Li2CdSiS2Se2 (space group Cc), +1.5% biaxial strain in the (001) plane; HSE12; calculated band gap: 3.2 eV
copper germanide Cu$_7$Ge (space group Fm$\bar{3}$m, cubic); GGA-PBEsol; formation energy per atom: 0.0 eV per atom
rock-salt YN, (110)-plane biaxial strain: -0.8%; HSE06 hybrid DFT; average volume per atom: 14 A^3/atom [experiment: unstrained YN (Fm-3m): volume 14.50 Å³/atom (diffraction)]
potassium zinc sulfide K$_2$ZnS$_2$ (space group Ibam, orthorhombic); r2SCAN meta-GGA; hole eff. mass (directional harmonic avg.): 1.440 m₀
barium zinc selenide Ba$_3$ZnSe$_4$ (space group R$\bar{3}$c, rhombohedral); HSE06 hybrid DFT; average volume per atom: 33 A^3/atom
intermetallic ZrCo$_7$ (space group P$\bar{6}$m2, hexagonal); BLYP; magnetic moment per atom: 1.0 μB per atom
PtGeO (space group Pca2$_1$, orthorhombic); r2SCAN meta-GGA (remark: doubtful); hole eff. mass (directional harmonic avg.): 1.615 m₀
intermetallic Rh$_5$InAl$_4$ (space group P4/mmm, tetragonal); r²SCAN-L; N(E) within ~0.2 eV of E$_F$: 0.280 states/eV per atom
HgAlInSe$_2$Te$_2$ (space group C2, monoclinic); GW (G₀W₀@r²SCAN); calculated band gap: 1.9 eV
Sc3Ti3FeBiSb (space group P-62c); r2SCAN meta-GGA; N(E) within ~0.4 eV of E$_F$: 0.702 states/eV per atom; spin polarisation in the vicinity of the Fermi level: 25.80 %; largest on-site spin moment: 2.244 μB; ΔE relative to the P$\bar{6}$ configuration: 1.415 meV/atom
Co$_4$AsP$_3$Se$_4$ (space group Cm, monoclinic); HSE06 hybrid DFT (remark: doubtful); calculated minimum direct energy gap: 0.870 eV
HgTeSe$_2$ (space group C2/m, monoclinic); rev-vdW-DF2; formation energy per atom: -0.1 eV per atom